Computed values

compound & space group & case & theory & remark & result & measured \\
\hline
indium scandium oxide InScO3 & C2/m & (0 0 1) surface plane, 13.3 Å thick & PBE & - & E_vac − E_CBM 3.83 eV & - \\
magnesium zinc oxide Mg3ZnO4 & C2/m & (0 1 0) surface plane, 4.5 Å thick & PBE+D3(BJ) & - & calculated Eg^dir 0.491 eV & - \\
lithium niobium oxide LiNbO2 & P63/mmc & - & r2SCAN & - & formation energy from the elements -2.61 eV/atom & - \\
C38-type MnAlGe & - & (0 0 1) surface plane, 5.8 Å thick & PW91 & doubtful: it includes the strain energy of another functional's geometry & γ_surf 1.18 J/m² & - \\
HfZrGe2O8 & I-4m2 & - & RPBE & - & cell volume per atom 12.4 Å³/atom & - \\
fluorite-type CoSi2 & Fm-3m & neutral H interstitial, 24-atom cell & PBE & - & largest displacement magnitude among host-lattice atoms 0.145 Å & - \\
indium phosphide InP & - & (1 1 0) surface plane, 8.3 Å thick & PBE & - & E_vac − E_CBM 3.71 eV & electron affinity 4.38 eV (single crystal, (110) face, photoelectric threshold minus gap) \\
anti-Ruddlesden-Popper Ca4P2O & - & (1 0 0) surface plane, 9.0 Å thick & r2SCAN+rVV10 & - & E_vac − E_CBM 2.04 eV & - \\
potassium molybdenum silver carbide KMo2AgC2 & P-6m2 & neutral V_Ag, pure-element reservoirs, 24-atom supercell & PET-MAD-S 1.6 (machine-learned potential) & - & ΔEf 1.36 eV & - \\
Te & P3121 & As_Te, 1-in-27 replacement & PET-OMAD-S (machine-learned potential) & - & substitution energy 0.00 eV & - \\
Hf2GeSiO8 & I-4 & neutral V_O (next to 1 Ge), 24 atoms per supercell & PBEsol & - & largest displacement magnitude among host-lattice atoms 0.346 Å & - \\
Ag-Al compound AgAl3 & P4/mmm & Si_Al (next to 4 Ag and 8 Al), 16.7% Si doping, -1% biaxial strain in the (001) plane & LDA & - & electronic DOS in a window of about ±0.4 eV centered on the Fermi energy 0.363 states/eV per atom & - \\
orthorhombic SrSnO3 & Pnma & (0 0 1) surface plane, 11.6 Å thick & PBE & - & valence band maximum below the vacuum level 5.88 eV & SrSnO3 (Pnma): ionisation energy 8.024 eV (film, 11 nm, in situ UPS) \\
SnSi2N4 & P21/m & (0 1 0) surface plane, 4.6 Å thick & r2SCAN & - & valence band maximum below the vacuum level 5.88 eV & - \\
mercury zinc sulfide HgZn3S4 & P3m1 & (11-20) surface plane, 7.7 Å thick & PBEsol & - & γ_surf 0.33 J/m² & - \\
manganese oxide Mn3O4 & I41/amd & Cu_Mn (site 1 of 2), 1-in-12 replacement & revPBE & not the ground state & substitution energy 1.80 eV & - \\